DFT results

Formula  Space group  Case  Functional  Remark  Result  experiment
ordered HgTe0.25Se0.75  #215  -  Stillinger-Weber (force field)  -  shear modulus (Hill average) 17.40 GPa; Young's modulus (Hill average) 46.68 GPa; highest zone-centre vibration of the computed cell 210.7 cm⁻¹; energy of mixing from HgTe and HgSe in the F-43m structure 6.603 meV/atom; Poisson's ratio (Hill average) 0.341; longitudinal speed of sound in a polycrystal 2.965 km/s  -
ZrGe2O6  #21  -  MACE-MPA-0 (machine-learned potential)  -  formation energy -2.24 eV per atom  -
IrS2  Pa-3  Nb substituting for Ir, 1 in 8  r²SCAN  doubtful: it includes the strain energy of another functional's geometry  substitution energy -1.89 eV  -
Fe7Co  #229  Zn substituting for Fe (next to 8 Fe), Zn doping level: 7.14%  PBEsol  -  lattice constant a 5.622 Å; mean distance from the doped site to its 8 nearest neighbours 2.459 Å; change in volume per atom 1.309 %  -
ordered Mg0.5Zn0.5O  #123  (110) facet, film thickness 4.2 Å  rigid-ion Morse (force field)  -  surface energy 1.04 J/m²  -
InGaAsP  Pmc21  -  r²SCAN  -  calculated band gap 0.74 eV  -
Cd5SeTe4  R3m  -  bond-order (force field)  -  elastic constant C44 15.43 GPa; Poisson's ratio (Hill average) 0.313; longitudinal speed of sound in a polycrystal 3.247 km/s; transverse speed of sound in a polycrystal 1.694 km/s; elastic Debye temperature 176.5 K  -
Mo6IrPt  Pm-3  neutral Mo-on-Ir antisite, 32-atom cell  r²SCAN  -  density of states within about 0.4 eV of the Fermi level 0.963 states/eV per atom  -
ScNbB2  #31  neutral B-site vacancy (site 2 of 2), 32-atom supercell, referenced to the pure elements  r²SCAN  -  formation energy 2.93 eV  -
ordered Si0.5Ge0.5O2  #186  -  rigid-ion Morse (force field)  doubtful: the cell and its end members may not have kept one structure  energy of mixing from SiO2 and GeO2 in the P63/mmc structure 6.318 meV/atom  -
MgHfN2  #122  (110) facet, film thickness 8.6 Å  PBE  -  calculated smallest direct gap 1.292 eV  -
RbYS2  R-3m  -  PBEsol  -  volume 26.5 Å³ per atom  volume 26.95 Å³/atom (302 K, diffraction)
B1 RbH  -  (110) facet, film thickness 8.4 Å  PBEsol  -  distance between the film's outermost nuclei 6.154 Å; shortest distance between two atoms 2.812 Å  -
Al6N5P  #156  neutral N-site vacancy (site 5 of 5), simulation box of 36 atoms  PBEsol  -  density of states within about 0.4 eV of the Fermi level 0.167 states/eV per atom  -
Fe2CoPt3Ni2  #42  -  PBEsol  -  density 14.36 g/cm³; mean distance to the nearest neighbour 2.567 Å; lattice constant a 5.290 Å; lattice constant b 8.364 Å; lattice constant c 9.128 Å; mean distance from Pt to its 12 nearest neighbours 2.616 Å  -
Ge3C  P3m1  -  LDA  -  density of states within about 0.2 eV of the Fermi level 0.195 states/eV per atom; mean Fermi velocity 4.534 10⁵ m/s  -
MnO2  #102  -  PBE  -  lattice constant a 4.434 Å; lattice constant c 2.865 Å  -
WSeS  #12  ultrathin sheet, 2 monolayers  r2SCAN+D3(BJ)-ATM  -  calculated smallest direct gap 1.781 eV  WSeS (alloy, P63/mmc): optical gap 1.77 eV (1 layer, micro-photoluminescence peak)
W3GeSi5  Cm  In substituting for Si (site 5 of 5), 1 in 15  r²SCAN  doubtful: it includes the strain energy of another functional's geometry  substitution energy 2.28 eV  -
hcp Zn  #194  -  rSCAN  -  density of states within about 0.4 eV of the Fermi level 0.194 states/eV per atom  -
SiC  #156  N substituting for C (site 2 of 5), 1 of 20 replaced  PBE  doubtful  net spin moment of the cell 0.125 μB; largest spin moment on one atom 0.004 μB  -
ordered In0.5Ga0.5AlO3  #146  Cd substituting for In, 1 of 4 replaced  PBE  -  substitution energy 2.94 eV  -
ZrWS3Se  P3m1  neutral S-on-Se antisite, 24-atom cell  rev-vdW-DF2  -  density of states within about 0.4 eV of the Fermi level 0.199 states/eV per atom  -
ScTeCl  -  ultrathin sheet, biaxially strained in-plane by +1%  MS2  doubtful  electron affinity 3.54 eV  -